Computed values

Formula	Symmetry	Case	Theory	Remark	Calculated minimum direct energy gap [eV]	observed
W2S3Te	P3m1	-	LDA	-	1.029	-
Li<sub>5</sub>TiP<sub>3</sub>	C2/c	-	HSEsol	-	1.454	-
ordered Ga<sub>0.25</sub>Al<sub>0.75</sub>N	Pm	-2% uniaxial deformation along [100]	PBE+D3(BJ)	-	3.436	Ga0.25Al0.75N (alloy, P63mc): band gap 5.2 eV (film, doped, 295 K, photoluminescence)
SiO<sub>2</sub>	Ima2	-	revPBE+D3	doubtful: it relaxed to a cell whose proportions differ from the given one's by over 8%	6.540	SiO2 (P42/mnm): optical gap 8.75 eV (single crystal, 290 K, optical absorption threshold)
ordered Ge<sub>0.5</sub>Si<sub>0.5</sub>O<sub>2</sub>	Cc	biaxially strained by -1.6% in the (001) plane	PBE	-	4.370	-
ordered GaSe<sub>0.25</sub>S<sub>0.75</sub>	Pm	-	PBEsol+D3(BJ)	-	1.948	-
ordered Cd<sub>0.5</sub>Zn<sub>0.5</sub>Te	R3m	-	GLLB-SC	-	1.194	-
ordered InSe<sub>0.5</sub>S<sub>0.5</sub>	P-6m2	-	PBE+D3(BJ)	-	0.444	-